{"compound": "wurtzite BAs", "space_group": "P63mc", "system": "+1% biaxial strain in the (10-10) plane", "method": "DFT-PBEsol", "lowest zone-centre optic mode frequency (negative when imaginary) [cm-1]": 130.9, "mean phonon thermal conductivity κph at a temperature of 300 K [W/mK]": 888.0, "κL (⊥ c, 300 K) [W/mK]": 956.8, "lattice thermal conductivity κL along c at 300 K [W/mK]": 750.3, "Tr(κL)/3 at 300 K with zero isotopic mass variance [W/mK]": 1007, "experimental value": "unstrained BAs (F-43m): thermal conductivity 1320 W/(m K) (295 K); unstrained BAs (zincblende, F-43m): thermal conductivity 11.4 W/(cm K), thermal conductivity 1160 W/(m K) (single crystal, 298 K, natural boron, highest of many spots, time-domain thermoreflectance)"}
{"compound": "Li2RuIn", "space_group": "F-43m", "method": "DFT-HSE06", "V/N [A^3/atom]": 15}
{"compound": "Mg3IrAu2", "space_group": "P4/mmm", "method": "PET-OMAD-S (machine-learned potential)", "ΔEf [eV/atom]": -0.5}
{"compound": "LuAl", "space_group": "Pm-3m", "method": "DFT-r2SCAN", "ΔEf [eV/atom]": -0.4}